Ca2O3V in Immm, No. 71, -0.8% axial strain in the [010] direction
functional: HSE
lattice parameter along the a axis: 3.271 Å
b lattice parameter: 4.598 Å
c-axis lattice parameter: 9.782 Å
calculated density: 4.042 g/cc
average distance from each atom to its closest neighbor: 2.261 Å
shortest O–neighbor distance in the first coordination shell: 2.222 Å

Hf2Se8SnZr in C2/m, No. 12
functional: r²SCAN+rVV10
lattice parameter along the a axis: 12.41 Å
b lattice parameter: 7.581 Å
c-axis lattice parameter: 9.037 Å
calculated density: 6.437 g/cc
average distance from each atom to its closest neighbor: 2.680 Å
lattice parameter β (conventional cell): 133.3 degrees

Cd3PbSe2Te2 in Cm, No. 8
functional: GGA-PBEsol
lattice parameter along the a axis: 15.97 Å
b lattice parameter: 4.435 Å
c-axis lattice parameter: 7.543 Å
calculated density: 6.237 g/cc
average distance from each atom to its closest neighbor: 2.712 Å
lattice parameter β (conventional cell): 107.3 degrees

Bi2O6W in Aea2, No. 41, P = 2 GPa
functional: r²SCAN
lattice parameter along the a axis: 5.469 Å
b lattice parameter: 16.36 Å
c-axis lattice parameter: 5.469 Å
calculated density: 9.476 g/cc
average distance from each atom to its closest neighbor: 1.983 Å
maximum first-shell W–neighbour separation r_max: 1.866 Å
lab value: Bi2O6W (Aea2): a = 5.461 Å (nanostructure, powder XRD, on the paper's own axes); Bi2O6W (Pca21) at ambient pressure: density 9.5 g/cm³

Cr3IrN in Pm-3m
functional: r²SCAN
remark: doubtful: the cells may be in different spin or electronic states, so their differences needn't come from the stated change
lattice parameter along the a axis: 3.787 Å
lab value: a = 3.843 Å (cubic antiperovskite)

Rb2KTcO4 in I-4, at 2.5 GPa
functional: r²SCAN
lattice parameter along the a axis: 6.349 Å
c-axis lattice parameter: 7.419 Å
calculated density: 4.131 g/cc
average distance from each atom to its closest neighbor: 2.144 Å
shortest Rb–neighbor distance in the first coordination shell: 2.722 Å
maximum first-shell Rb–neighbour separation r_max: 2.830 Å

In3N7Sc4 in R3m, No. 160, -4.5% axial strain in the [0001] direction
functional: r²SCAN
lattice parameter along the a axis: 3.272 Å
c-axis lattice parameter: 52.53 Å
calculated density: 6.365 g/cc
average distance from each atom to its closest neighbor: 2.254 Å
shortest Sc–neighbor distance in the first coordination shell: 2.229 Å
maximum first-shell Sc–neighbour separation r_max: 2.259 Å

CCo2RuSc in P4/mmm, No. 123
functional: r²SCAN
lattice parameter along the a axis: 3.837 Å
c-axis lattice parameter: 4.023 Å
calculated density: 7.736 g/cc
average distance from each atom to its closest neighbor: 2.096 Å
shortest Ru–neighbor distance in the first coordination shell: 2.011 Å
maximum first-shell Ru–neighbour separation r_max: 2.011 Å

InNaO2 in R-3m, No. 166
functional: GGA-PBEsol
lattice parameter along the a axis: 3.245 Å
c-axis lattice parameter: 16.39 Å
calculated density: 5.659 g/cc
average distance from each atom to its closest neighbor: 2.267 Å
lab value: a = 3.235, c = 16.35 Å (CsCl2I type)

Cd3S2Te4Zn3 in P3m1, No. 156
functional: r²SCAN
lattice parameter along the a axis: 4.305 Å
c-axis lattice parameter: 21.38 Å
calculated density: 5.362 g/cc
average distance from each atom to its closest neighbor: 2.581 Å

Cu2SSeSiTe2Zn in Cm, No. 8
functional: r²SCAN
lattice parameter along the a axis: 7.971 Å
b lattice parameter: 8.134 Å
c-axis lattice parameter: 6.893 Å
calculated density: 5.321 g/cc
average distance from each atom to its closest neighbor: 2.345 Å
lattice parameter β (conventional cell): 125.0 degrees

ordered Cd0.6Zn0.4S0.8Se0.2 in R3m, No. 160
functional: HSE
lattice parameter along the a axis: 4.053 Å
c-axis lattice parameter: 50.30 Å
calculated density: 4.702 g/cc
average distance from each atom to its closest neighbor: 2.450 Å

Ba2PdSe in R-3m, No. 166
functional: r²SCAN
lattice parameter along the a axis: 4.635 Å
c-axis lattice parameter: 23.01 Å
calculated density: 5.355 g/cc
average distance from each atom to its closest neighbor: 3.286 Å

Hf2WAu in Cmmm
functional: r²SCAN
lattice parameter along the a axis: 4.770 Å
b lattice parameter: 4.763 Å
c-axis lattice parameter: 6.627 Å
calculated density: 16.27 g/cc
average distance from each atom to its closest neighbor: 2.876 Å
average distance from Au to its 8 nearest neighbors: 2.957 Å

zinc-blende MgSe in F-43m, -1.2% biaxial strain in the (111) plane
functional: r²SCAN
lattice parameter along the a axis: 5.910 Å
calculated density: 3.325 g/cc
average distance from each atom to its closest neighbor: 2.556 Å
shortest Mg–neighbor distance in the first coordination shell: 2.556 Å
maximum first-shell Mg–neighbour separation r_max: 2.568 Å
(111) out-of-plane strain: 0.920 %
lab value: unstrained MgSe (rock salt, Fm-3m): density 4.21 g/cm³

ordered LiMg0.5Zn0.5As in P-4m2, No. 115
functional: HSE
lattice parameter along the a axis: 4.279 Å
c-axis lattice parameter: 6.055 Å
calculated density: 3.795 g/cc
average distance from each atom to its closest neighbor: 2.612 Å
average distance from Zn to its 4 nearest neighbors: 2.593 Å

rutile GeO2, -0.8% axial strain in the [001] direction
functional: r²SCAN
lattice parameter along the a axis: 4.426 Å
c-axis lattice parameter: 2.855 Å
calculated density: 6.213 g/cc
average distance from each atom to its closest neighbor: 1.875 Å
shortest Ge–neighbor distance in the first coordination shell: 1.875 Å
maximum first-shell Ge–neighbour separation r_max: 1.915 Å
lab value: unstrained GeO2 (argutite (tetragonal), P42/mnm): a = 4.395, c = 2.852 Å; unstrained GeO2 (tetragonal, P42/mnm): density 6.3 g/cm³

BaInLiSb2 in I-4m2, No. 119
functional: r²SCAN
lattice parameter along the a axis: 4.522 Å
c-axis lattice parameter: 14.82 Å
calculated density: 5.507 g/cc
average distance from each atom to its closest neighbor: 3.059 Å

Ba4O12PbZr3 in Im-3m, No. 229, -1.6% axial strain in the [111] direction
functional: HSE
lattice parameter along the a axis: 8.396 Å
calculated density: 6.860 g/cc
average distance from each atom to its closest neighbor: 2.254 Å
shortest Ba–neighbor distance in the first coordination shell: 2.944 Å
maximum first-shell Ba–neighbour separation r_max: 2.990 Å
average lateral strain: 0.434 %

Al6MoNb in P4/mmm, No. 123
functional: r²SCAN
lattice parameter along the a axis: 3.810 Å
c-axis lattice parameter: 8.440 Å
calculated density: 4.755 g/cc
average distance from each atom to its closest neighbor: 2.694 Å

hexagonal La2O3 in P-3m1, No. 164, +2% axial strain in the [1-100] direction
functional: r²SCAN
lattice parameter along the a axis: 3.979 Å
c-axis lattice parameter: 6.095 Å
calculated density: 6.582 g/cc
average distance from each atom to its closest neighbor: 2.434 Å
shortest O–neighbor distance in the first coordination shell: 2.370 Å
maximum first-shell O–neighbour separation r_max: 2.811 Å
lab value: La2O3 (P-3m1 lanthanum oxide): a = 3.937, c = 6.132 Å (powder XRD); unstrained La2O3 (P-3m1): density 6.51 g/cm³ (approximate)

ordered MgSe0.5Te0.5 in I-42d, No. 122
functional: r²SCAN
lattice parameter along the a axis: 6.210 Å
c-axis lattice parameter: 12.37 Å
calculated density: 3.554 g/cc
average distance from each atom to its closest neighbor: 2.640 Å
shortest Se–neighbor distance in the first coordination shell: 2.592 Å
maximum first-shell Se–neighbour separation r_max: 2.592 Å

C2CaN2Se2 in C2/c, No. 15, +1.2% axial strain in the [010] direction
functional: HSE
lattice parameter along the a axis: 10.30 Å
b lattice parameter: 6.624 Å
c-axis lattice parameter: 7.953 Å
calculated density: 3.061 g/cc
average distance from each atom to its closest neighbor: 1.543 Å
shortest N–neighbor distance in the first coordination shell: 1.171 Å

Mn2CoGa in F-43m, +0.8% biaxial strain in the (111) plane
functional: r²SCAN
lattice parameter along the a axis: 5.916 Å
calculated density: 7.652 g/cc
average distance from each atom to its closest neighbor: 2.535 Å
shortest Mn–neighbor distance in the first coordination shell: 2.531 Å
maximum first-shell Mn–neighbour separation r_max: 2.572 Å
(111) out-of-plane strain: -0.448 %
lab value: unstrained Mn2CoGa (F-43m): a = 5.862 Å (polycrystal, powder XRD)

GaBAs2 in P-4m2, at 3 GPa
functional: r²SCAN
lattice parameter along the a axis: 3.625 Å
c-axis lattice parameter: 5.317 Å
calculated density: 5.477 g/cc
average distance from each atom to its closest neighbor: 2.196 Å
shortest B–neighbor distance in the first coordination shell: 2.139 Å
maximum first-shell B–neighbour separation r_max: 2.139 Å

MgTiRuIr in F-43m, -2% biaxial strain in the (111) plane
functional: r²SCAN
lattice parameter along the a axis: 6.107 Å
calculated density: 10.67 g/cc
average distance from each atom to its closest neighbor: 2.619 Å
shortest Ti–neighbor distance in the first coordination shell: 2.615 Å
maximum first-shell Ti–neighbour separation r_max: 2.731 Å
(111) out-of-plane strain: 1.917 %

MoN2Ta in Pmm2, No. 25
functional: r²SCAN
lattice parameter along the a axis: 2.862 Å
b lattice parameter: 2.903 Å
c-axis lattice parameter: 5.025 Å
calculated density: 12.13 g/cc
average distance from each atom to its closest neighbor: 2.193 Å

Cs4P2Zn in R-3m, No. 166, ε_biax = -0.8% in the (0001) plane
functional: r²SCAN
lattice parameter along the a axis: 6.126 Å
c-axis lattice parameter: 27.56 Å
calculated density: 3.666 g/cc
average distance from each atom to its closest neighbor: 3.008 Å
shortest Cs–neighbor distance in the first coordination shell: 3.546 Å
maximum first-shell Cs–neighbour separation r_max: 3.750 Å

BrFISc in R3m, No. 160
functional: HSE06+D3
lattice parameter along the a axis: 3.826 Å
c-axis lattice parameter: 22.52 Å
calculated density: 4.724 g/cc
average distance from each atom to its closest neighbor: 2.584 Å

AgPdZr in I4mm, No. 107
functional: r²SCAN
lattice parameter along the a axis: 3.507 Å
c-axis lattice parameter: 8.763 Å
calculated density: 9.413 g/cc
average distance from each atom to its closest neighbor: 2.830 Å
average distance from Ag to its 10 nearest neighbors: 2.898 Å

AuAg3 in P-6m2
functional: r²SCAN
lattice parameter along the a axis: 2.905 Å
c-axis lattice parameter: 9.522 Å
calculated density: 12.43 g/cc
average distance from each atom to its closest neighbor: 2.899 Å

TaNi6Sn in P4/mmm, +1% biaxial strain in the (110) plane
functional: r²SCAN
lattice parameter along the a axis: 3.671 Å
c-axis lattice parameter: 7.386 Å
calculated density: 10.88 g/cc
average distance from each atom to its closest neighbor: 2.559 Å
shortest Sn–neighbor distance in the first coordination shell: 2.573 Å
maximum first-shell Sn–neighbour separation r_max: 2.654 Å